First-principles data

Within r2SCAN, Zr2Nb2AlGa in P4mm is found to have a V/N of 19.2 A^3/atom. Within r2SCAN, Sr2TiPtO6 in I4/m is found to have a V/N of 12.2 A^3/atom. Within LDA, PtNi2Ge4 in #166 (-1.2% biaxial strain in the (0001) plane) is found to have a V/N of 14.5 A^3/atom. ordered Cd0.25Hg0.5Zn0.25Te in #82 (+1.6% biaxial strain in the (001) plane) was studied in Stillinger-Weber (force field), where its V/N equals 32.8 A^3/atom. Within PBEsol, Fe3Pt2Pd3 in P-4m2 (+4.5% biaxial strain in the (001) plane) is found to have a V/N of 14.1 A^3/atom. Within LDA, Sn3P4 in #215 (at 2 GPa) is found to have a V/N of 22.6 A^3/atom. ordered TiSSe0.75Te0.25 in #156 was studied in r²SCAN+D3(BJ), where its V/N equals 21.0 A^3/atom. Within PET-OMat-S+D3(BJ) (machine-learned potential), CaPS3 in #148 (+1.5% uniaxial strain along [1-100]) is found to have a V/N of 22.9 A^3/atom. CoPtPd2Si5 in #156 (-3% uniaxial strain along [0001]) was studied in PBEsol, where its V/N equals 15.0 A^3/atom. TiRu2Ni in #119 was studied in r2SCAN, where its V/N equals 13.2 A^3/atom. Y6Cu6InGe2 in #12 (at 15 GPa) was studied in PBEsol, where its V/N equals 17.0 A^3/atom. Within HSE06, ordered FrNa0.5Li0.5Se in #115 (-3% uniaxial strain along [100]) is found to have a V/N of 32.6 A^3/atom. Within PBEsol, SnC in P63mc (+1.6% uniaxial strain along [11-20]) is found to have a V/N of 16.0 A^3/atom. AcCd2BiO6 in #146 (-2.4% biaxial strain in the (0001) plane) was studied in MACE-MPA-0 (machine-learned potential), where its V/N equals 15.6 A^3/atom. Within HSE06+D3(BJ), C12H10Cl2CdN2O4 in #2 is found to have a V/N of 11.0 A^3/atom. Ti2IrPtNi2Al2 in P-4m2 was studied in SOGGA, where its V/N equals 13.5 A^3/atom. A15 Cr3Ru in Pm-3n was studied in HSE06, where its V/N equals 11.9 A^3/atom. Within HSE12, aluminium diboride (AlB2) in #191 (+2% uniaxial strain along [1-100]) is found to have a V/N of 8.6 A^3/atom. SrLaZn2Si2 in #164 (+0.75% biaxial strain in the (0001) plane) was studied in SG4, where its V/N equals 22.6 A^3/atom. Within r²SCAN+D3(BJ), CaBi2S4 in R-3m is found to have a V/N of 25.3 A^3/atom. Within rVV10, ordered Al0.25Ga0.75SnS in #6 is found to have a V/N of 25.7 A^3/atom. FeIr4Zn2Sn in #123 was studied in r2SCAN, where its V/N equals 14.3 A^3/atom. Within MEAM (force field), Mn2Ni3 in #166 (-1.2% biaxial strain in the (10-10) plane) is found to have a V/N of 11.4 A^3/atom. Within r2SCAN, Pb3SnSe2Te2 in P4/mmm (+0.75% uniaxial strain along [110]) is found to have a V/N of 31.9 A^3/atom. Within HSE06, Zr4FeNiAs2 in #6 is found to have a V/N of 17.5 A^3/atom. CoPt2Ni8 in C2/m (+0.5% biaxial strain in the (010) plane) was studied in PBEsol, where its V/N equals 11.4 A^3/atom. Within PBEsol, ordered In0.2Ga0.8P0.4As0.6 in #44 (-3% biaxial strain in the (001) plane) is found to have a V/N of 21.9 A^3/atom. Within r²SCAN+D3(BJ), K2Ti4O9 in C2/m (at 4 GPa) is found to have a V/N of 12.5 A^3/atom. Within SevenNet-l3i5 (machine-learned potential), UCuGa in #189 (remark: doubtful: it relaxed to a cell whose proportions differ from the given one's by over 8%) is found to have a V/N of 17.3 A^3/atom. Mg2N2S in C2/m was studied in r2SCAN, where its V/N equals 13.4 A^3/atom. When unstrained WC (P-6m2) is measured, the volume is 10.38 Å³/atom (diffraction). hexagonal tungsten monocarbide in #187 (+2.4% uniaxial strain along [1-100]) was studied in LDA, where its V/N equals 10.3 A^3/atom. Within rVV10, samarium disulfide (SmS2) in #129 is found to have a V/N of 21.5 A^3/atom.